Hf8Ni6CuAu in Cm, No. 8 | hybrid DFT (HSE06) | calculated energy gap 0.0 eV
MgZnS2 in Pna21, No. 33, Se substituting for S (Se_S) (site 2 of 2), 1-in-16 replacement | hybrid DFT (HSE06) | calculated largest gap near EF 3.999 eV | calculated E_gap (HOMO-LUMO) 3.999 eV
spinel CdIn2O4 | sX-LDA | calculated energy gap 2.4 eV
Mg2Ag3In in Cmmm, No. 65, Ga substituting for In (Ga_In), doped with 25% gallium | DFT (LDA) | electronic DOS in a window of about ±0.4 eV centered on the Fermi energy 0.265 states/eV per atom
YAuAgIn in Imm2, No. 44 | hybrid DFT (HSE06) | calculated energy gap 0.0 eV
La2RuCo3 (10-10) surface in P63/mmc, No. 194, 13.3 Å thick layer | DFT (r2SCAN) (remark: doubtful) | surface energy σ 0.3 J/m2
Ba4GeP in Fddd | DFT (r2SCAN) | electronic DOS in a window of about ±0.4 eV centered on the Fermi energy 0.526 states/eV per atom
La3FeAl3Si2 in P-62m, No. 189 | PBEsol+DMFT | maximum dynamically screened moment of a d shell in the paramagnetic state 0.873 Bohr magnetons | largest unscreened (instantaneous) d-shell local moment 1.973 Bohr magnetons | mass enhancement factor 1.524
MgV2P2O10 in C2/m, No. 12 | DFT-PBEsol | unit-cell edge length a 8.857 angstrom | lattice constant b 6.354 angstrom | cell parameter along the c axis 6.340 angstrom
WTiMo2Se8 in Imm2, No. 44 | r²SCAN+rVV10 | electronic DOS in a window of about ±0.4 eV centered on the Fermi energy 0.289 states/eV per atom
Fe4TeSe3S4 in Cm | mBEEF | formation energy per atom -0.3 eV atom⁻¹
Sr5Bi3 in P63/mcm, No. 193, Ca substituting for Sr (Ca_Sr) (3-fold site), 1-in-20 replacement | PET-MAD-S 1.6 (machine-learned potential) | energy of substitution 0.2 eV
La2PdCu3Zn4 in P-4m2, No. 115, Au substituting for Cu (Au_Cu) (5-fold site), 1-in-12 replacement | hybrid DFT (HSE06) (remark: doubtful: it relaxed to a cell whose proportions differ from the given one's by over 8%) | electronic DOS in a window of about ±0.4 eV centered on the Fermi energy 0.533 states/eV per atom
Ti2VSn2S10 in C2/m, No. 12, two-dimensional (2D) nanosheet, 1L | HSE06+D3(BJ) | total magnetic moment per atom 0.1 μ_B/atom
TaNbWSi6 (100) surface in Fmm2, No. 42, 9.2 Å thick layer | DFT (r2SCAN) | electronic DOS in a window of about ±0.2 eV centered on the Fermi energy 0.342 states/eV per atom
Y2IrGe in P21/m, No. 11 | DFT-PBEsol | mean atomic volume 22 Å^3/atom
Sc3In3Ga2N8 in Cm, No. 8, neutral In vacancy (V_In) (site 2 of 3), calculated in a cell of 48 atoms | DFT (r2SCAN) (remark: doubtful: the moment doesn't fit the electron count, so bands are partly filled on this k-mesh) | total spin magnetic moment of the cell 2.408 Bohr magnetons | largest atomic spin magnetic moment 0.471 Bohr magnetons
Zr2SSe3, As substituting for Se (As_Se) (site 3 of 3) in a sheet, 1-in-18 replacement | DFT (r2SCAN) | unit-cell edge length a 3.766 angstrom | lattice constant b 6.521 angstrom | separation of the outermost nuclei along the surface normal 3.203 angstrom | average distance from the dopant site to its 3 nearest neighbors 2.667 angstrom | change in the in-plane area per atom -0.773 %
BaRhB in P4/nmm, No. 129 | PET-OMat-S (machine-learned potential) | elastic tensor component C11 128.6 GPa | elastic tensor component C12 30.24 GPa | elastic tensor component C13 -0.45 GPa | elastic tensor component C33 -0.39 GPa | elastic tensor component C44 0.30 GPa
Mg3IrZn8 in Cm, No. 8, neutral Zn vacancy (V_Zn) (site 3 of 4), pure-element reservoirs, 36-atom supercell | DFT-PBEsol (remark: doubtful: a label or description may not fit the structure that was computed) | energy of formation 0.2 eV
delafossite ScCuO2 in R-3m, No. 166, Gd substituting for Sc (Gd_Sc), 1-in-7 replacement | HISS (remark: doubtful: the k-points may have missed a band edge, or a crossing of bands) | calculated largest gap near EF 4.280 eV | calculated E_gap (HOMO-LUMO) 4.280 eV [experimental value: undoped ScCuO2 (3-layer polytype, R-3m): optical gap 3.88 eV (powder, UV-vis absorption spectra)]
MgZn3S4 in I-42m, No. 121, Cl substituting for S (Cl_S), 1-in-16 replacement | MACE-MPA-0 (machine-learned potential) | energy of substitution 0.0 eV
IrSn2 in Fm-3m, No. 225, Co substituting for Ir (Co_Ir), 1-in-8 replacement | mBEEF | electronic DOS in a window of about ±0.4 eV centered on the Fermi energy 0.440 states/eV per atom
NdTlS2 in R-3m | PET-OMat-S (machine-learned potential) | mean atomic volume 28 Å^3/atom